compound	symmetry	system	experimental value	theory	remark	work function [eV]
3R graphite (carbon)	-	freestanding sheet, 2-layer slab	C (graphene, P63/mmc): work function 4.39 eV (monolayer, threshold X-PEEM)	LDA	doubtful	4.5
trigonal SiC (silicon carbide)	#156	(11-20) face, 4.6-Å-thick slab	SiC (hexagonal, P63mc): work function 4.4 eV (300 K)	HSE06	-	4.8